Formula  Symmetry  Case  experiment  Method  Remark  Result
Sr₆Bi₃IBr₂  C2/m  (001) biaxial strain, ε = +3%  -  r²SCAN  -  E_strained − E_unstrained 9.877 meV/atom; average in-plane stress (tensile positive) 1.303 GPa
SrLaYAg  P4mm  -  -  r²SCAN  doubtful  electrical resistivity at 300 K 168.4 micro-ohm cm
TiAl3-type Pd₃In  I4/mmm  under uniaxial strain of +2.25% in the [110] direction  -  r²SCAN  -  lowest q = 0 optical phonon frequency ν_opt (minus sign if imaginary) 131.3 cm⁻¹
Ti4Mo3Rh  Pmmm  -  -  HSE06  -  electronic DOS in a window of about ±0.2 eV centered on the Fermi energy 0.979 states/eV per atom
VSn₃O₈  Immm  -  -  r²SCAN  -  average electron effective mass 2.94 m0
ZrAuGa  C2/m  -  -  r²SCAN+D3(BJ)-ATM  -  atomic volume 18.1 Å³ per atom
Ba₂SnMnO₆  Fm3̄m  -  -  PBEsol+U  not the ground state  maximum spin magnetic moment on a single atom 3.103 μB
SrSnO₃  Cmcm  under uniaxial strain of -0.8% in the [100] direction  unstrained SrSnO3 (orthorhombic, Pnma): density = 6.56 g/cm³ (powder, X-ray density)  r²SCAN  -  unit cell dimension a 3.162 Å; b lattice parameter 10.80 Å; c-axis lattice parameter 7.711 Å; density ρ 6.415 g cm⁻³; average nearest-neighbor distance 2.166 Å; shortest Sr–neighbor distance in the first coordination shell 2.487 Å
HfSiO4  I41/amd  +1.5% shear strain between [110] and [001]  unstrained HfSiO4 (I41/amd): thermal conductivity = 13.3 W/(m K) (polycrystal, 97.6% dense, 303 K, laser flash and hot disk), thermal conductivity = 11 W/(m K) (polycrystal, 295 K)  r²SCAN  -  lowest q = 0 optical phonon frequency ν_opt (minus sign if imaginary) 146.0 cm⁻¹; mean κ_lat (T = 300 K) 19.34 W/(m K); lattice thermal conductivity κ_⊥ (normal to c) at 300 K 18.72 W/(m K); lattice thermal conductivity in the c direction at 300 K 20.60 W/(m K); directionally averaged lattice thermal conductivity at 300 K without isotope scattering 19.47 W/(m K)
CdSnGeZnS₄  Pm  -  -  PBEsol  -  K_0 30 GPa
CaZn₃Se₄  R3m  -  -  PBEsol  -  atomic volume 24.8 Å³ per atom
MnPt3Ga2  P-3m1  -  -  HSE12  not the ground state  net magnetization 0.75 μ_B/atom
Sc4Zn3AgSn4  Imm2  -  -  PET-OMAD-S (machine-learned potential)  -  formation energy -0.49 eV atom⁻¹
InGa2Al2Sb5  I-4m2  -  -  r²SCAN  -  polycrystalline transverse sound velocity 2.466 km s⁻¹; Debye temperature from elastic constants 261.6 K
LaScNi2Ga2  P-3m1  -  -  HSE06  -  calculated energy gap 0.00 eV
RbK₂CuSe₂  I4/mmm  -  -  PBEsol+D3  doubtful  harmonic mean of the directional hole effective masses 2.698 m0
Ca₄Cu₄SbAs₃  I4mm  at p = 20 GPa  -  r²SCAN  without LO-TO splitting  ω_max(Γ) 312 cm⁻¹
Fe₂Co₂NiPt₃  Fmmm  -  -  PBEsol  -  mixing energy relative to FeCoNi₂ and FeCoPt₂ in the P4/mmm structure 7.500 meV/atom; Poisson's ratio (Voigt–Reuss–Hill average) 0.284; speed of sound (longitudinal, polycrystalline) 5.261 km s⁻¹; polycrystalline transverse sound velocity 2.889 km s⁻¹; Debye temperature from elastic constants 411.7 K
CoNiCu  I4mm  -  -  HISS  -  atomic volume 11.8 Å³ per atom
Nb2Pt  I4/mcm  -0.8% biaxial strain in the (001) plane  -  r²SCAN+SOC  -  electronic DOS in a window of about ±0.2 eV centered on the Fermi energy 0.843 states/eV per atom; E_strained − E_unstrained 3.229 meV/atom; average in-plane stress (tensile positive) -3.653 GPa
Ti₄WCu₃  P4/mmm  -  -  PBEsol  -  formation energy -0.06 eV atom⁻¹
KHg2AlS4  I222  at 0.5 GPa  -  PBEsol  -  static relative permittivity 10.7
InGa3AlAs2Sb3  Cm  -  -  PBEsol  -  lowest q = 0 optical phonon frequency ν_opt (minus sign if imaginary) 37.02 cm⁻¹
ScInNb₂O₈  P2  -  -  PBEsol  -  static relative permittivity 23.4